DFT results

We ran HISS on a (100)-oriented surface of orthorhombic SrGeOSe2 (space group P212121, orthorhombic) (d_slab = 4.6 Å) (remark: doubtful: it includes the strain energy of another functional's geometry) and found that its γ_surf is 0.4 J m-2.
We ran GGA-PBEsol on LN-type zinc metastannate and found that its incompressibility is 186 GPa.
When rock-salt hafnium mononitride (space group Fm-3m, cubic) is calculated with HSE06, the density of electronic states g(E) within roughly 0.4 eV on either side of the Fermi level is 0.250 states/eV per atom.
When the (110) surface of ZrRuNiIn (space group F-43m) (6.7 Å film) is calculated with GGA-PBEsol, the density of electronic states g(E) within roughly 0.2 eV on either side of the Fermi level is 0.780 states/eV per atom.
We ran r2SCAN+rVV10 on a (100)-oriented surface of tetragonal HfRuPdGa (space group I-4m2, tetragonal) (d_slab = 8.4 Å) and found that its density of electronic states g(E) within roughly 0.2 eV on either side of the Fermi level is 0.519 states/eV per atom.
We ran r²SCAN on a (11-20)-oriented surface of trigonal RuCo2Ag (space group P3m1, trigonal) (d_slab = 3.9 Å) and found that its γ_surf is 1.9 J m-2.
We ran optPBE-vdW on a (010)-oriented surface of orthorhombic TlMnCl3 (thallium manganese chloride) (space group Pnma, orthorhombic) (d_slab = 7.5 Å) and found that its ionization potential (IP) is 5.9 eV.
We ran r²SCAN on silver at the copper position (Ag(Cu)) (next to 2 Co, 6 Cu and 6 Ti) in tetragonal Ti4CoCu3 (space group P4mm, tetragonal) (1/12 substitution) and found that its density of electronic states g(E) within roughly 0.4 eV on either side of the Fermi level is 0.847 states/eV per atom.
We ran r²SCAN on titanium at the niobium position (Ti(Nb)) in tetragonal Ta2NbW5 (space group P-4m2, tetragonal) (1/4 substitution) and found that its density of electronic states g(E) within roughly 0.4 eV on either side of the Fermi level is 0.599 states/eV per atom.
We ran r²SCAN on hafnium at the titanium position (Hf(Ti)) in c-titanium(IV) sulfide (1/16 substitution) and found that its energy of substitution is -0.8 eV.
We ran LDA on a sheet of monoclinic Mo2S2SeTe (space group Cm, monoclinic) (thickness of 2 layers) (remark: doubtful) and found that its ionization potential (IP) is 5.8 eV.
When arsenic at the tellurium position (As(Te)) (3-fold site) in monoclinic In2Te3 (diindium tritelluride) (space group Cm, monoclinic) (1/21 substitution) is calculated with GGA-PBEsol, the energy of substitution is 0.5 eV.
We ran HSE06 on a (110)-oriented surface of tetragonal Y2ScZn (space group P4mm, tetragonal) (d_slab = 12.1 Å) (remark: doubtful: it includes the strain energy of another functional's geometry) and found that its γ_surf is 1.1 J m-2.
We ran r²SCAN on the (101) surface of NbPd (space group P4/mmm) (11.5 Å film) and found that its density of electronic states g(E) within roughly 0.2 eV on either side of the Fermi level is 0.990 states/eV per atom.
We ran HSEsol on TeSeO4 (space group C2221) (remark: doubtful: it includes the strain energy of another functional's geometry) and found that its mixing enthalpy with respect to P41212 TeO2 and P41212 SeO2 is 8.506 meV atom⁻¹.
We ran HSE06 on orthorhombic Cu3AsS4 (remark: doubtful) and found that its calculated largest spacing between adjacent energy levels near the Fermi level is 1.285 eV. In the lab, it shows a band gap of 1.24 eV.
We ran PET-OMat-S (machine-learned potential) on silicon at the sulfur position (Si(S)) (site 1 of 3) in 6H-zinc(II) sulfide (1/24 substitution) and found that its energy of substitution is 4.2 eV.
When calcium at the palladium position (Ca(Pd)) (4-fold site) in trigonal Pd2Si (palladium silicide) (space group P31m, trigonal) (1/18 substitution) is calculated with AM05 (remark: doubtful: it includes the strain energy of another functional's geometry), the energy of substitution is 2.3 eV.
We ran PET-MAD-S 1.6 (machine-learned potential) on tetragonal Mg3RhAg2 (space group P4/mmm, tetragonal) and found that its polycrystalline shear modulus in the Voigt-Reuss-Hill approximation is 42.05 GPa, its Young's modulus E in the Hill approximation is 106.9 GPa, its C11 is 124.4 GPa, its C12 is 55.19 GPa, its C13 is 63.82 GPa and its C33 is 91.45 GPa.
We ran r²SCAN on cobalt at the lithium position (Co(Li)) in lithium niobite (LiNbO2) (1/8 substitution) and found that its length of lattice vector a is 2.911 Å, its lattice parameter c is 10.50 Å, its avg. dopant–NN distance (6 neighbors) is 2.166 Å and its volumetric strain based on volume per atom is 1.166 %.
When a (110)-oriented surface of tetragonal FePd2Au (space group P4/mmm, tetragonal) (d_slab = 3.9 Å) is calculated with rMS-RPBEl, the density of electronic states g(E) within roughly 0.2 eV on either side of the Fermi level is 0.623 states/eV per atom, the spin polarisation near the Fermi level is -39.44 % and the maximum site-projected spin moment is 3.334 Bohr magnetons.
We ran r2SCAN+rVV10 on trigonal TiMn2O6 (space group P-31m, trigonal) (remark: not the ground state) and found that its maximum site-projected spin moment is 2.579 Bohr magnetons.
When orthorhombic Hf2ZrCoCu2Al3 (space group Amm2, orthorhombic) is calculated with HSE06, the density of electronic states g(E) within roughly 0.2 eV on either side of the Fermi level is 0.487 states/eV per atom.
When a neutral phosphorus-on-germanium antisite defect (P(Ge)) in a sheet of GeP (germanium phosphide) (periodic cell with 48 atoms) is calculated with HSE06, the calculated largest spacing between adjacent energy levels near the Fermi level is 1.863 eV and the calculated highest occupied to lowest unoccupied eigenvalue gap is 0.000 eV.